DFT-LDA run on H4FeMnO4 in P2/m (remark: not the ground state) finished: maximum atom-resolved spin moment = 4.159 μ_B
LDA+U run on MnCrAl2O4Cl4 in Fmm2 finished: maximum atom-resolved spin moment = 3.927 μ_B
DFT (PBEsol) run on tetragonal Ge1 O8 Zr3 in I-42m, No. 121, Zr-site vanadium (8-fold site), 1 in 6 finished: maximum atom-resolved spin moment = 1.021 μ_B
DFT (PBEsol) run on FeAl2O4 in Fd-3m finished: maximum atom-resolved spin moment = 3.104 μ_B
DFT (PBE) run on tetragonal Al2 Ce1 Ga2 in I4/mmm, No. 139, (100)-oriented surface, 4.2 Å film finished: maximum atom-resolved spin moment = 0.819 μ_B
HSEsol run on MgMnRh4O8 in F-43m finished: maximum atom-resolved spin moment = 4.035 μ_B
r2SCAN meta-GGA run on H4CoO2Cl2 in C2/m finished: maximum atom-resolved spin moment = 2.664 μ_B [experiment: ordered moment = 3.3 μB (single crystal, for Co, neutron diffraction)]
DFT (PBE) run on tetragonal Al5 Ni1 W2 in P4/mmm, No. 123 finished: maximum atom-resolved spin moment = 0.230 μ_B
DFT (PBE) run on cubic Mo1 O1 S1 in F-43m, No. 216, (110)-oriented surface, 5.9 Å film (remark: doubtful) finished: maximum atom-resolved spin moment = 1.639 μ_B
r2SCAN0 run on MgCr2Se4 in Fd-3m finished: maximum atom-resolved spin moment = 3.234 μ_B
rev-vdW-DF2 run on rhombohedral Cr1 Si1 Te3 in R-3, No. 148 finished: maximum atom-resolved spin moment = 3.023 μ_B [experiment: ordered moment = 2.86 μB (layered rhombohedral, single crystal, for Cr, 2 K, dc magnetization)]
r2SCAN meta-GGA run on rhombohedral Mn1 O1 in R-3m, No. 166, under +4.5% of biaxial strain in the (0001) plane finished: maximum atom-resolved spin moment = 4.223 μ_B [experiment: unstrained Mn1 O1 (NaCl type, rhombohedrally distorted, R-3m): ordered moment = 4.7 μB (for Mn)]
HSE06 hybrid DFT run on tetragonal O6 Ru1 Sn1 Sr2 in I4/m, No. 87 finished: maximum atom-resolved spin moment = 1.199 μ_B
DFT (PBEsol) run on monoclinic Cr1 Mn1 O4 in P2_1/m, No. 11 finished: maximum atom-resolved spin moment = 2.795 μ_B
PBE+D2 run on NiClBr in R3m, sheet, 2 layers finished: maximum atom-resolved spin moment = 1.433 μ_B
DFT-LDA run on HfSi2N4 in Cc, C substituting for N (site 1 of 4), 1 in 16 finished: maximum atom-resolved spin moment = 0.518 μ_B
DFT (PBE) run on rutile-type CoF2 finished: maximum atom-resolved spin moment = 2.802 μ_B [experiment: ordered moment = 2.57 μB (rutile, powder, for Co, neutron diffraction)]
DFT (PBEsol) run on orthorhombic Co1 F4 Na1 in Cmmm, No. 65, (010)-oriented surface, 3.6 Å film finished: maximum atom-resolved spin moment = 2.975 μ_B
DFT (PBE) run on KCrS2 in R-3m, (11-20) surface, 5.4 Å film finished: maximum atom-resolved spin moment = 3.093 μ_B
DFT (PBEsol) run on Ta3VO10 in Pm, F substituting for O (site 1 of 10), 10% F (remark: doubtful) finished: maximum atom-resolved spin moment = 0.570 μ_B
r2SCAN meta-GGA run on rhombohedral Al1 As1 In1 P1 in R3m, No. 160, V_As× defect (next to 3 Al and 1 In), 32-atom cell finished: maximum atom-resolved spin moment = 0.066 μ_B
DFT (PBE) run on tetragonal Cr1 O4 Ta1 in I4_1md, No. 109 finished: maximum atom-resolved spin moment = 3.005 μ_B
DFT (PBEsol) run on tetragonal Mn1 O6 Sr2 Ti1 in P4/mmm, No. 123 (remark: not the ground state) finished: maximum atom-resolved spin moment = 2.317 μ_B
r2SCAN meta-GGA run on EuPb3Te4 in Pm-3m finished: maximum atom-resolved spin moment = 6.544 μ_B